SnGeCr₂Te₆, 2D sheet by DFT (PBE) (remark: doubtful: it includes the strain energy of another functional's geometry) -> energy of mixing from GeCrTe3 and SnCrTe3 as such sheets 4.031 meV/atom
ordered MoS₀.₅Se₁.₅ (space group Pmn2₁, orthorhombic) by PET-MAD-S 1.6+D3(BJ) (machine-learned potential) -> formation energy -0.83 eV per atom
HfZr₂N₃ (space group Immm, orthorhombic) by DFT (PBE) -> lowest optical phonon at the zone centre (negative if imaginary) 133.1 cm⁻¹
trirutile magnesium ditantalate by PBE0@PBE -> calculated band gap 5.44 eV; vs expt.: band gap 4.28 eV (absorption edge in optical transmission)
ordered Mg₀.₅Cd₀.₅Ag (space group Fm-3m, cubic), (110) surface, 9.3 Å thick layer by DFT (r2SCAN) -> work function 4.26 eV
ordered Cd₀.₅Zn₀.₅O (space group P3m1, trigonal), point defect Cd_Zn⁰ (site 2 of 2), 32-atom simulation cell by PBEsol+D3 -> calculated gap between filled and empty levels 0.000 eV
WReMoS₃Se₃, 2D sheet by DFT (LDA) (remark: doubtful) -> work function 4.41 eV
PtS₂ (platinum disulphide) (space group P-3m1, trigonal) by optB88-vdW (remark: doubtful: it relaxed to a cell whose proportions differ from the given one's by over 8%) -> volume 18.9 Å³ per atom; vs expt.: volume 18.26 Å³/atom (diffraction)
ordered InTe₀.₂₅S₀.₇₅, 2D sheet by DFT (PBE) (remark: doubtful) -> electron affinity 4.33 eV
PbAl₂O₄ (lead aluminate) (space group Ama2, orthorhombic) by DFT (PBEsol) -> volume 14.2 Å³ per atom; vs expt.: volume 14.14 Å³/atom (diffraction)
BaThBr₆ (space group Pmma, orthorhombic), point defect Sc_Th, site fraction 1/4 by r²SCAN+D3(BJ) -> net spin moment of the cell 0.998 μB, largest spin moment on one atom 0.137 μB
ordered W₀.₅Mo₀.₅ (space group Cmmm, orthorhombic) by r²SCAN+rVV10 -> calculated band gap 0.00 eV
Ag₃Cd (space group P6₃/mmc, hexagonal), (0001) surface, 7.2 Å thick layer by DFT (r2SCAN) -> work function 4.45 eV
Sb2SeTe2 (space group R3m), sheet, 2 layers by HSE06@PBE (remark: doubtful) -> ionization energy 5.33 eV
ordered Sn₀.₂₅Ge₀.₇₅ (space group P-6m2, hexagonal), point defect In_Sn, x_In = 12.5% by DFT (r2SCAN) -> lattice constant a 4.166 Å, lattice constant c 13.73 Å, mean distance from the doped site to its 4 nearest neighbours 2.636 Å, change in volume per atom -0.098 %
MnP-type nickel monogermanide, (010) surface, 5.2 Å thick layer by DFT (LDA) -> work function 4.52 eV
SnSi₃C₂Ge₂ (space group Pm, monoclinic) by DFT (LDA) -> density of states within about 0.4 eV of the Fermi level 0.067 states/eV per atom
Ba₂SrZr₃O₉ (space group P-3m1, trigonal) by DFT (PBE) -> lattice constant a 5.964 Å, lattice constant c 7.299 Å, density 5.761 g/cm³, mean distance to the nearest neighbour 2.279 Å, mean distance from Zr to its 6 nearest neighbours 2.108 Å
Li₄Pt₃Pd₃B₂ (space group P2₁, monoclinic), point defect Li_Pt⁰ (site 1 of 3), 24-site supercell, all Δμ = 0 relative to the elemental phases by PET-OMAD-S (machine-learned potential) -> formation energy 0.39 eV
As₂S₃ (arsenious sulfide) (space group P2₁/c, monoclinic), 2D sheet, 1-layer slab by DFT (LDA) (remark: doubtful: it includes the strain energy of another functional's geometry) -> formation energy -0.12 eV per atom
Zn₃STe₂ (space group I-4m2, tetragonal), (100) surface, 6.3 Å thick layer by DFT (PBE) -> ionization energy 5.22 eV
alpha-SnO (space group P4/nmm), sheet, 5 layers by PBE+D3(BJ) -> cleavage energy 0.58 J/m²
SrCaHfZrO6 (space group I-4) by MACE-MPA-0 (machine-learned potential) -> volume 13.8 Å³ per atom
WMo₂CrN₄ (space group P-3m1, trigonal), (11-20) surface, 4.2 Å thick layer by DFT (LDA) (remark: doubtful) -> mean distance to the nearest neighbour 2.002 Å, distance between the film's outermost nuclei 2.690 Å, shortest distance between two atoms 1.922 Å
ZrSiC₂ (space group P6₃mc, hexagonal), (11-20) surface, 8.2 Å thick layer by DFT (PBEsol) (remark: doubtful: the cells may differ in a second way, such as a distortion that only some of them made, so their differences needn't come from the stated change) -> calculated band gap 0.90 eV
In₂GaP₂Sb (space group P3m1, trigonal) by PET-OMAD-S (machine-learned potential) -> formation energy -0.12 eV per atom
ordered W₀.₇₅Mo₀.₂₅Si₂ (space group Immm, orthorhombic) by vdW-DF-cx -> density of states within about 0.4 eV of the Fermi level 0.126 states/eV per atom
ordered Ti₀.₅Zr₀.₅N (space group P4/mmm, tetragonal), point defect Vac_N⁰ (next to 2 Ti and 4 Zr), 32-atom simulation cell by DFT (PBEsol) -> density of states within about 0.4 eV of the Fermi level 0.426 states/eV per atom
Hf₂ZrC₃ (space group Immm, orthorhombic), (001) surface, 19.5 Å thick layer by DFT (LDA) -> work function 3.88 eV
Pb₃C₂Ge (space group P3m1, trigonal), point defect Vac_Pb⁰ (next to 3 C), 24-atom simulation cell by DFT (PBE) -> mean outward shift of the defect site's first shell of neighbours 0.115 Å, largest shift of a host atom 0.523 Å
Ga₄ScAlN₆ (space group Cm, monoclinic), point defect S_N (site 2 of 6), site fraction 1/18 by DFT (PBE) -> substitution energy 2.65 eV
ordered Cd₀.₅Zn₀.₅Se (space group P-4m2, tetragonal), point defect Vac_Zn⁰, (001)-oriented, in-plane biaxial strain of +3%, supercell size 32 atoms by DFT (PBEsol) -> mean outward shift of the defect site's first shell of neighbours -0.059 Å, largest shift of a host atom 0.116 Å